How well do first-principles methods describe TiPd2Sn (I4/mmm)?

Lattice constant a. Calculations give 4.303 Å with r²SCAN and 4.25 Å with PBEsol. Experiment gives 4.588 Å (polycrystal, low-temperature powder XRD).

Lattice constant c. Calculations give 7.16 Å with PBEsol and 7.124 Å with r²SCAN. Measurements give 6.045 Å (polycrystal, low-temperature powder XRD).

Debye temperature. Calculations give 226.3 K with r²SCAN, 218.4 K with PBEsol, 218.7 K with PET-OMat-S (machine-learned potential) and 242 K with PET-MAD-S 1.6 (machine-learned potential). In the lab it is 237 K (polycrystal, calorimetric, low-temperature specific heat).